Simulation summary

- Ga3AlAs4 [Cm, No. 8], (010) face, thickness t = 9.9 Å: DFT-PBE EA 3.71 eV
- cuprite Cu2O, (111) face, thickness t = 5.0 Å: DFT-PBE EA 4.49 eV [experimental value: Cu2O (cuprite, Pn-3m): electron affinity 3.1 eV (300 K, approximate value)]
- InGaNAs [R3m, No. 160], (11-20) face, thickness t = 7.6 Å: WC EA 4.51 eV
- 2H-SiGe, (11-20) face, slab thickness 11.9 Å, H-passivated: DFT (LDA) EA 3.50 eV
- Cd3SSeTe [Cm, No. 8], (010) face, thickness t = 8.7 Å: HSE06@PBE EA 3.87 eV
- SnGeO4 [Cmmm], (010) surface, 13.1 Å film: PBE+D3(BJ) EA 6.55 eV
- SiO2 [C2221, No. 20], (110) face, thickness t = 12.9 Å: HSE06@PBE EA 3.95 eV [experimental value: SiO2 (amorphous): electron affinity 0.9 eV (298 K)]
- CuPt-ordered Ga2PAs [R3m, No. 160], (11-20) face, thickness t = 7.8 Å: DFT (LDA) EA 4.34 eV
- Zr3HfSe8 [Pmm2], sheet, 2 layers: DFT (LDA) (remark: doubtful) EA 5.28 eV
- hexagonal CdTe, (11-20) face, thickness t = 13.8 Å: SCAN EA 3.84 eV [experimental value: CdTe (zinc blende, F-43m): electron affinity 4.28 eV (300 K)]
- InGaSTe [Pmn21, No. 31], (100) face, thickness t = 4.1 Å: DFT (LDA) EA 4.75 eV
- In2Ga2AlP5 [R3m, No. 160], (11-20) face, thickness t = 6.0 Å: DFT-PBE EA 4.76 eV
- CsCd4P3 [R-3m], (11-20) surface, 10.9 Å film: r2SCAN+D3(BJ)-ATM EA 3.65 eV
- PbSnCl4, sheet: DFT-PBE EA 4.34 eV
- monoclinic InSe [C2/m, No. 12], sheet, 2-layer slab: PBEsol+D3 EA 4.08 eV [experimental value: InSe (layered, R3m): electron affinity 4.45 eV (few layers)]
- Cd2HgSeTe2 [P3m1, No. 156], (11-20) face, thickness t = 9.0 Å: DFT-PBE EA 4.14 eV
- hexagonal ZnSe, (10-10) face, thickness t = 3.4 Å: rev-vdW-DF2 EA 3.60 eV [experimental value: ZnSe (cubic, F-43m): electron affinity 4.09 eV]
- BP [P63/mmc, No. 194], sheet, 3-layer slab: DFT (r2SCAN) EA 5.00 eV
- ilmenite CdSnO3 [R-3, No. 148], (11-20) face, thickness t = 8.2 Å: revPBE EA 5.18 eV
- Mo3TlTe3 [P63/m, No. 176], (0001) face, thickness t = 9.2 Å: DFT-PBE EA 4.27 eV
- Sn2Ge2TeSe7, sheet: r2SCAN+D3(BJ) (remark: doubtful) EA 5.71 eV
- GaAlN2 [R3m, No. 160], (11-20) face, thickness t = 6.3 Å: DFT-PBEsol EA 3.78 eV
- Y2HfO5 [Cmcm, No. 63], (001) face, thickness t = 16.3 Å: DFT-PBE EA 1.28 eV
- CuGaO2 [Pna21], (100) surface, 5.3 Å film: BLYP EA 4.06 eV